Simulation summary

We ran MACE-MPA-0 (machine-learned potential) on rhombohedral Sn$_{3}$MoS$_{8}$ (No. 166) and found that its energy of formation is -0.40 eV/atom. When beta1-ThK$_{2}$F$_{6}$ is calculated with DFT-LDA, the volume is 14.7 Å³/atom. When HfNbO4 (hafnium niobium oxide) (#11) is calculated with SevenNet-l3i5 (machine-learned potential) (remark: doubtful: it relaxed to a cell whose proportions differ from the given one's by over 8%), the volume is 11.4 Å³/atom. We ran PET-MAD-S 1.6 (machine-learned potential) on hexagonal WC and found that its volume is 10.5 Å³/atom. Experiment gives it a volume of 10.38 Å³/atom (300 K, diffraction). When monoclinic AlGaP$_{2}$ (No. 8) (+1.6% biaxial strain in the (001) plane) is calculated with GFN1-xTB (tight binding), the energy relative to the unstrained cell is 4.155 meV/atom and the mean in-plane stress, positive in tension is 1.883 GPa. When NbMo (R-3m) is calculated with DFT (PBE), the density of states within about 0.2 eV of the Fermi level is 0.918 states/eV per atom, the mean Fermi velocity is 5.798 10⁵ m/s and the energy relative to the P2/m structure is 323.4 meV/atom. We ran DFT-LDA on tetragonal AlAuO$_{2}$ (No. 123) and found that its mean Fermi velocity is 2.217 10⁵ m/s. We ran revPBE on tetragonal Ti$_{2}$RuBa$_{3}$O$_{9}$ (No. 123) and found that its spin polarisation near the Fermi level is 5.06 %.